Simulation summary

InP (indium phosphide) in R-3m, at 12 GPa | MACE-MPA-0 (machine-learned potential) (remark: doubtful: it relaxed to a cell whose proportions differ from the given one's by over 8%) | mean atomic volume 22.7 Å^3/atom [experiment: InP (F-43m) at ambient pressure: volume 25.41 Å³/atom (diffraction)]
AgInPCl in P3m1, +3% biaxial strain in the (10-10) plane | revPBE | mean atomic volume 29.7 Å^3/atom
AuAg$_{3}$Sn$_{4}$ in C2/m | DFT-PBE | mean atomic volume 23.9 Å^3/atom
InGaSb$_{2}$ in C222 | DFT (LDA) | mean atomic volume 24.5 Å^3/atom